DFT results

rhombohedral Mg$_{2}$CdZnS$_{4}$ (R3m)
functional: sX-LDA
theoretical minimum direct energy gap: 2.025 eV

AlGaP2O8 (C2)
functional: PBE0
theoretical minimum direct energy gap: 7.707 eV

MgCd2Zn4O7 (R3m)
functional: SOGGA
remark: doubtful: the gap is so narrow that the bands may be crossed or inverted
theoretical minimum direct energy gap: 0.114 eV

In3AlSbAs3 (R3m)
functional: HSE06
theoretical minimum direct energy gap: 0.527 eV
hole effective mass (harmonic mean over directions): 0.099 m_e

GaAl2BP4 (Pmm2)
functional: r2SCAN+rVV10
theoretical minimum direct energy gap: 1.193 eV

half-Heusler TiIrSb, -1.2% strain applied along the [110] axis
functional: HSE06
theoretical minimum direct energy gap: 2.499 eV
experiment: unstrained TiIrSb (F-43m): smallest direct gap 2.4 eV (powder, diffuse reflectance)

Y3CuPbS7 (P63)
functional: r2SCAN+SOC
theoretical minimum direct energy gap: 0.880 eV

antifluorite lithium telluride (Fm$\bar{3}$m), -1.5% biaxial (001) strain at constant perpendicular cell length
functional: LC-ωPBE
theoretical minimum direct energy gap: 8.771 eV
energy difference ΔE with respect to the unstrained lattice: 2.747 meV/atom
average in-plane stress (tensile positive): -1.095 GPa

rhombohedral BePbSSe (R3m)
functional: r2SCAN
theoretical minimum direct energy gap: 2.460 eV

orthorhombic Rb$_{2}$LiBi (Cmcm), +2% biaxial (001) strain at constant perpendicular cell length
functional: HSE06
theoretical minimum direct energy gap: 0.888 eV
energy difference ΔE with respect to the unstrained lattice: 2.858 meV/atom
average in-plane stress (tensile positive): 0.522 GPa

trigonal CdZn$_{3}$Se$_{3}$Te (P3m1), +0.75% strain applied along the [11$\bar{2}$0] axis
functional: HSE06
theoretical minimum direct energy gap: 0.703 eV
energy difference ΔE with respect to the unstrained lattice: 0.276 meV/atom
stress along the uniaxial loading direction (positive for tension): 0.450 GPa

rhombohedral Ge$_{2}$Si$_{3}$ (R3m)
functional: HSE06
theoretical minimum direct energy gap: 1.693 eV

monoclinic PbSb$_{2}$O$_{6}$ (lead metaantimonate) (C2/m)
functional: HSEsol
theoretical minimum direct energy gap: 3.744 eV
hole effective mass (harmonic mean over directions): 1.124 m_e
Hill-averaged shear modulus G$_{H}$: 47.53 GPa
Hill-averaged Young's modulus: 122.8 GPa
ν$_{VRH}$: 0.292
isotropic aggregate V$_{P}$: 4.882 km s⁻¹

orthorhombic Cs$_{2}$PbBrI$_{3}$ (Immm), (001) plane strained biaxially by +1.6%
functional: PBEsol
theoretical minimum direct energy gap: 1.837 eV

tetragonal FrCs$_{2}$TaO$_{4}$ (I$\bar{4}$2m)
functional: HISS
theoretical minimum direct energy gap: 5.385 eV

tetragonal MgGeN$_{2}$ (magnesium germanium nitride) (I$\bar{4}$2d), (110) plane strained biaxially by -2.4%
functional: M06-SX
theoretical minimum direct energy gap: 4.611 eV
experiment: MgGeN2 (Pna21): band gap 4.28 eV (film, optical transmittance)

orthorhombic MgB$_{2}$C$_{2}$ (Pnnm)
functional: r2SCAN
theoretical minimum direct energy gap: 2.071 eV

chalcopyrite copper gallium diselenide, under uniaxial strain of +1.6% in the [100] direction, other dimensions fixed
functional: HSE06
theoretical minimum direct energy gap: 1.295 eV
energy difference ΔE with respect to the unstrained lattice: 1.565 meV/atom
stress along the uniaxial loading direction (positive for tension): 1.408 GPa
experiment: unstrained CuGaSe2 (chalcopyrite, I-42d): band gap 1.67 eV (direct)

monoclinic CsGaSe$_{2}$ (C2/c), under 1.5 GPa pressure
functional: r2SCAN50
theoretical minimum direct energy gap: 6.166 eV

hexagonal CsPbCO$_{3}$F (P$\bar{6}$m2), (0001) plane strained biaxially by +0.5%
functional: r2SCAN
theoretical minimum direct energy gap: 4.321 eV

Ag2ZnSiO4 (Pc), -3% biaxial strain in the (001) plane
functional: rVV10
theoretical minimum direct energy gap: 0.704 eV

Mg3CdO4 (Imm2)
functional: HSE06
theoretical minimum direct energy gap: 3.625 eV

trigonal Ge$_{3}$Si (P3m1), (0001) plane strained biaxially by +2%
functional: HSE06
theoretical minimum direct energy gap: 0.265 eV

ZnSc$_{2}$O$_{4}$ spinel
functional: revM06
theoretical minimum direct energy gap: 6.926 eV